DFT results

compound, symmetry, system, functional, remark, result, lab value
Zn2In4Se5S3, Pm, -, r²SCAN+D3(BJ), doubtful: it includes the strain energy of another functional's geometry, ΔE_mix vs. R3m ZnIn₂S₄ and R3m ZnIn₂Se₄ 2.683 meV atom⁻¹, -
(101̄1)-oriented rhombohedral Ta₂NbIn₂Se₆ surface, "R32, No. 155", 10.1 Å film, r²SCAN-L, doubtful: it includes the strain energy of another functional's geometry, surface energy γ 0.80 J m-2, -
rhombohedral Li₄BaAs₂, "R3̄m, No. 166", -, WC, -, conduction-band effective mass 0.39 m0, -
tetragonal CaZn₃Ga, "I4mm, No. 107", "In_Ga defect, 1 in 5", DFT (r2SCAN), -, density of states N(E) averaged over approximately EF ± 0.4 eV 0.381 states/eV per atom, -
rutile tin dioxide, "P4₂/mnm, No. 136", -, HSEsol, -, calculated direct band gap 2.827 eV, band gap = 3.5 eV (n-type electrode)
Pd6SnBi2, Cm, "Al substituting for Sn, 1 in 4", hybrid DFT (HSE06), -, ΔE_sub -0.36 eV, -
orthorhombic AuCu₁₄Zn, "Amm2, No. 38", -, hybrid DFT (HSE06), -, density of states N(E) averaged over approximately EF ± 0.4 eV 0.220 states/eV per atom, -
SnC, P3m1, "neutral Sn interstitial, 30-atom cell, C-rich", DFT-PBEsol, -, formation energy E_f 5.97 eV, -
(101̄0)-oriented hexagonal MgNi₂In surface, "P6₃/mmc, No. 194", 7.4 Å film, DFT-PBEsol, doubtful, density of states N(E) averaged over approximately EF ± 0.2 eV 0.698 states/eV per atom, -
tetragonal BaAg₂GaGe, "P4/nmm, No. 129", -, DFT (r2SCAN), -, cell volume per atom 23.2 Å³/atom, -
(010)-oriented monoclinic Pb₄SnSSe₄ surface, "C2/m, No. 12", 8.5 Å film, optB88-vdW, doubtful: it includes the strain energy of another functional's geometry, surface energy γ 0.48 J m-2, -
Ta4W3Mo4, C2/m, "(110) surface, 8.9 Å film", DFT-PBEsol, -, vacuum work function 4.56 eV, -
(110)-oriented m-hafnium oxide surface, -, 10.8 Å film, TM, -, ionization potential (IP) 5.90 eV, -
HfZr3S8, P2/m, -, DFT-PBEsol, doubtful, conduction-band effective mass 0.61 m0, -
Chevrel-phase Mo₃Te₄, -, "Bi_Mo defect, 1 in 12", DFT (r2SCAN), -, calculated E_gap (HOMO-LUMO) 0.000 eV, -
(110)-oriented monoclinic Ba₈ZnGa₂ surface, "C2/m, No. 12", 11.0 Å film, r²SCAN+D4, -, calculated bandgap 0.00 eV, -
tetragonal lithium peroxide (LiO), "P4₂/mnm, No. 136", "K_Li defect, 1 in 16", LAK, -, calculated widest DOS gap near the Fermi level EF 3.769 eV; calculated E_gap (HOMO-LUMO) 3.769 eV, "undoped LiO (P63/mmc): optical gap = 3.0 eV (powder, 295 K, UV/Vis diffuse reflectance)"
(010)-oriented orthorhombic Y₆RuRh₅ surface, "Cmmm, No. 65", 21.5 Å film, r²SCAN+SOC, -, vacuum work function 3.60 eV, -
hexagonal La₃ZrSb₅, "P6₃/mcm, No. 193", "neutral v_Sb defect (7-fold site), 36-atom cell", DFT (r2SCAN), -, density of states N(E) averaged over approximately EF ± 0.4 eV 0.288 states/eV per atom, -
ScNbCo2, P4/mmm, "(110) surface, 6.4 Å film", DFT (LDA), doubtful: it includes the strain energy of another functional's geometry, surface energy γ 2.05 J m-2, -
tetragonal cadmium fluoride (CdF₂), "P4₂/mnm, No. 136", "Zn_Cd defect, 1 in 8", DFT (r2SCAN), -, ΔE_sub -0.27 eV, -
Ca5SbP2, Fmmm, -, DFT (r2SCAN), -, lattice constant a 11.21 Å; unit-cell parameter b 11.21 Å; cell length c 13.77 Å, -
(110)-oriented monoclinic SrPt₂In₂ surface, "C2/m, No. 12", 12.1 Å film, BLYP, doubtful: it includes the strain energy of another functional's geometry, surface energy γ 0.48 J m-2, -
NaAgIn2Te4, I-42m, "(100) surface, 12.8 Å film", r²SCAN+rVV10, -, ionization potential (IP) 4.99 eV, -
PdNi3Se6, R3, -, BEEF-vdW, -, density of states N(E) averaged over approximately EF ± 0.4 eV 0.588 states/eV per atom, -
WCoGe, P-62m, -, DFT-PBEsol, -, net magnetization 0.25 μB/atom, -
GaAl2P2Sb, Cm, "neutral P-on-Sb antisite, 54-atom cell, from the pure elements", DFT (r2SCAN), -, formation energy E_f -0.82 eV, -
orthorhombic MgMnHfSe₄, "Imma, No. 74", -, PBEsol+DMFT, -, largest persistent d-electron local moment in the paramagnet 4.472 μB; highest instantaneous on-site magnetic moment of the d electrons 4.517 μB, -
orthorhombic Au₃Cu, "Cmmm, No. 65", -, DFT-PBEsol, -, lattice constant a 4.067 Å; unit-cell parameter b 4.071 Å; cell length c 7.540 Å; mass density 17.41 g/cm3; mean nearest-neighbour distance 2.709 Å; mean nearest-neighbour (NN) distance of copper for a coordination number of 12 2.728 Å, -
Ca4PbTe5, I4/mmm, -, vdW-DF2, -, conduction-band effective mass 0.17 m0, -
rhombohedral Mg₅Al₉, "R3̄m, No. 166", "neutral Mgᵢ defect, 56-atom cell", hybrid DFT (HSE06), -, density of states N(E) averaged over approximately EF ± 0.4 eV 0.343 states/eV per atom, -
(112̄0)-oriented hexagonal ScZrSnC surface, "P6̄m2, No. 187", 6.7 Å film, DFT (r2SCAN), -, surface energy γ 1.81 J m-2, -